Simulation summary

At the MACE-MPA-0 (machine-learned potential) level, rhombohedral BaCaF4 in R-3m (-0.75% equibiaxial strain in (11-20)) shows an E(ε) − E(0) of 0.518 meV atom⁻¹ and an avg. in-plane stress (+ = tension) of -0.640 GPa.

At the PBE+D3 level, ceria (CeO2) in Fm-3m (+1% biaxial strain in the (001) plane) shows a computed smallest direct gap of 1.916 eV. In experiments on unstrained CeO2 (fluorite, Fm-3m), the smallest direct gap is 3.37 eV (powder, diffuse reflectance).